First-principles data

Calculations on ZnTe (R3m) with DSH+SOC yield a calculated bandgap of 2.34 eV. When ZnTe (F-43m) is measured, the band gap is 2.28 eV (298 K).
With BEEF-vdW, we obtain for AuSbS2 (Pnma, orthorhombic) a calculated bandgap of 0.77 eV.
Calculations on GaYLa2 (P4/mmm, tetragonal) with r2SCAN yield a calculated bandgap of 0.00 eV.
With HSE06, we obtain for Ir2SrB2N (I4/mmm, tetragonal) (at 5 GPa) a calculated bandgap of 0.00 eV.
Calculations on Cd2Cu2Ba2S5 (C2/m, monoclinic) (+1% uniaxial strain along [001]) with LDA yield a calculated bandgap of 1.14 eV. Experimentally, unstrained Cd2Cu2Ba2S5 (C2/m) has a band gap of 2.21 eV (UV-vis diffuse reflectance).
Calculations on NiAg7 (Fm-3m) with PBEsol+DMFT yield a calculated bandgap of 0.00 eV.
With DD-r2SCANH, we obtain for SnKSe2S (P-1, triclinic) a calculated bandgap of 2.51 eV.
Calculations on AlSc2InSb4 (R3m, rhombohedral) with PBEsol yield a calculated bandgap of 0.51 eV.
With HSE06+D3(BJ), we obtain for TiZr2Te6 (P-3m1, trigonal) a calculated bandgap of 0.00 eV.
With GFN1-xTB (tight binding), we obtain for GeSi7 (P-4m2, tetragonal) (+1.5% biaxial strain in the (001) plane) a calculated bandgap of 0.34 eV.
With HISS, we obtain for Mn3Ir3CrV (P-6m2, hexagonal) a calculated bandgap of 0.00 eV.
Calculations on ZnAg2SiSSe3 (Cm, monoclinic) (-1.6% biaxial strain in the (100) plane) with r2SCAN yield a calculated bandgap of 1.03 eV.